TaNbO2Br4 [P1] was studied in DFT-HSE06, where its theoretical band gap Eg equals 1.7 eV.

elpasolite-type K2NaGaF6 was studied in r2SCAN+rVV10, where its ρ equals 3.48 g cm⁻³, its formation energy ΔEcp relative to the most competing phases equals -49 meV atom⁻¹ and its cohesive energy equals 4.27 eV/atom.

Within DFT-r2SCAN, ThSbAs [I4/mmm] is found to have a ρ of 8.83 g cm⁻³, a formation energy ΔEcp relative to the most competing phases of 23 meV atom⁻¹, a cohesive energy of 4.92 eV/atom and a total DOS at the Fermi energy of 0.27 per eV per atom.

CsY3Zn4Te2 [P-6m2, No. 187] was studied in DFT-r2SCAN, where its ρ equals 5.50 g cm⁻³, its formation energy ΔEcp relative to the most competing phases equals 31 meV atom⁻¹, its cohesive energy equals 3.26 eV/atom and its total DOS at the Fermi energy equals 0.32 per eV per atom.

TeBr2F2 [Fmm2, No. 42] was studied in DFT-r2SCAN, where its theoretical smallest direct band-gap energy Eg,dir equals 3.59 eV.

Within DFT-r2SCAN, α-ThSiO4 (remark: without LO-TO splitting) is found to have a top zone-centre optical mode of 921 cm^-1.

Within r2SCAN+rVV10, LuSe3 [Cmcm, No. 63] is found to have an enthalpy of formation of -1.2 eV/atom.

Within r2SCAN+D4, ordered ScOI0.5Cl0.5 [P4mm, No. 99] is found to have a net magnetization of 0.0 μB/atom.

LiBa4N2F3 [C2/m] was studied in DFT-r2SCAN, where its net magnetization equals 0.0 μB/atom.

Within DFT-r2SCAN, K4ZnBeO4 [I222, No. 23] is found to have a dω/dP of the highest-frequency Γ-point mode of 8.47 cm⁻¹ per GPa, a mode Grüneisen parameter of the highest-frequency zone-center phonon of 0.67, a pressure-induced shift rate of the highest-frequency Raman peak of 8.47 cm⁻¹ per GPa, a lowest mode Grüneisen parameter among Γ-point phonons above 50 cm⁻¹ of 0.36, a bulk modulus from hydrostatic compression of 51 GPa and a highest Γ-point phonon frequency without LO–TO splitting of 637 cm^-1.

Cu2ScS4 [P-3m1, No. 164] was studied in isotropic Eliashberg theory in PBEsol, where its isotropic Eliashberg Tc equals 0.0 K.

Within r2SCAN, from the optical spectrum, Na3Li2Hg3 [P6_3/mcm, No. 193] is found to have a Drude plasma energy ħω_p of 4.71 eV.

PbSnF4 [R-3m] was studied in DFT-r2SCAN, where its theoretical smallest direct band-gap energy Eg,dir equals 3.83 eV. In the lab, PbSnF4 (fluorite, Fm-3m) shows a band gap of 3.5 eV (quenched to room temperature).

Within rev-vdW-DF2, PbMgSe2 [Pmmn] is found to have a volume per atom of 25 Å3/atom.

Li2ScRhSi2 [P-1, No. 2] was studied in DFT-r2SCAN, where its volume per atom equals 15 Å3/atom.

Within r2SCAN, of the electrons alone, at long wavelengths, SrUON2 [P4/mmm, No. 123] is found to have a refractive index n of 2.968 and a refractive index anisotropy (Δn) of 0.765.

InSe [Pnnm, No. 58] was studied in DFT-HSE06, where its theoretical band gap Eg equals 1.2 eV. Experimentally, InSe (phase not stated) has a band gap of 1.32 eV (0 K).

Within r2SCAN+rVV10, Na2ZnBr4 [Pnma, No. 62] is found to have an enthalpy of formation of -1.5 eV/atom.

Within PBEsol, Reuss's bound at 300 K, ErTl3 [Pm-3m, No. 221] is found to have a PBEsol Reuss bulk modulus KR at 300 K of 52.6 GPa.

Within rev-vdW-DF2, AgSbS2 [C2, No. 5] is found to have a ρ of 5.61 g cm⁻³. In the lab, AgSbS2 (miargyrite, C2/c) shows a density of 5.25 g/cm³ (specific gravity of mineral).

Li4SrGe2O7 [Cc] was studied in DFT-r2SCAN, where its ρ equals 3.84 g cm⁻³, its formation energy ΔEcp relative to the most competing phases equals 28 meV atom⁻¹ and its cohesive energy equals 4.83 eV/atom.

Within a learned potential, harmonic, on a structure that the potential relaxed and DFT didn't, Nb3SnH2 [P42/mmc] (element: H) is found to have a lowest zone-center optical phonon frequency (MLIP, imaginary shown as negative) of 101 cm^-1, a highest Γ-point phonon frequency without LO-TO splitting (machine-learning potential) of 1619 cm^-1, a lowest phonon frequency at cell-doubling wavevectors from a machine-learning potential (negative if imaginary) of 77 cm^-1, a MLIP minimum phonon frequency ω_min (negative if imaginary, otherwise 0) of 0 cm^-1, a MLIP maximum phonon frequency of 1619 cm^-1 and an average phonon frequency from a machine-learning interatomic potential of 549 cm^-1.

Within DFT-PBEsol, NaZr2N3 [Immm] is found to have a volume per atom of 12 Å3/atom.

Within DFT-r2SCAN, LuPt2Zn [Fm-3m, No. 225] is found to have a ρ of 15.29 g cm⁻³, a cohesive energy of 5.20 eV/atom and a total DOS at the Fermi energy of 0.443 per eV per atom.

Within DFT-HSE06, Rb2KSc(BO3)2 [P-3m1, No. 164] is found to have an enthalpy of formation of -2.5 eV/atom.

Ni6Be2H3 [P4/mmm, No. 123] was studied in DFT-r2SCAN, where its electrical resistivity due to phonon scattering at 300 K in the direction of highest conductivity, calculated with r²SCAN equals 6.88 uOhm cm, its ratio of the largest to the smallest principal resistivity calculated with r2SCAN equals 1.43, its ρph(77 K) from Ziman's resistivity formula equals 0.66 uOhm cm, its r2SCAN relative temperature coefficient of the electron-phonon resistivity, d(ln ρ)/dT, at 300 K equals 0.501 % per K, its r2SCAN Drude scattering time τ at 300 K equals 26.9 fs and its r2SCAN plasma frequency equals 4.87 eV.

Na2SrBe2H8 [R-3m, No. 166] was studied in r2SCAN+rVV10, where its ρ equals 2.00 g cm⁻³, its formation energy ΔEcp relative to the most competing phases equals 11 meV atom⁻¹ and its cohesive energy equals 2.77 eV/atom.

Li5S2Cl [Imm2, No. 44] was studied in DFT-r2SCAN, where its volume per atom equals 17 Å3/atom.

β-Li3VO4 was studied in DFT-HSE06, where its theoretical band gap Eg equals 5.7 eV. In the lab, it shows an optical gap of 3.87 eV (single crystal, UV-visible transmission edge).

Within r2SCAN with independent particles and HSE06's gap, at long wavelengths, B3P4N3Se2 [P3] is found to have a zero-frequency birefringence at the independent-particle level of 0.016 and a zero-frequency IPA refractive index n(0) of 2.01.

Within DD-r2SCANH with spin-orbit coupling, ilmenite-type MgGeO3 is found to have a minimum direct energy gap less the fundamental gap with the dielectric-dependent hybrid DD-r²SCANH of 0.12 eV.

defect chalcopyrite CdIn2Se4 [I-4, No. 82] was studied in r2SCAN+rVV10, where its ρ equals 5.46 g cm⁻³, its formation energy ΔEcp relative to the most competing phases equals -25 meV atom⁻¹ and its cohesive energy equals 3.20 eV/atom. Experiment gives it a density of 5.54 g/cm³ (β).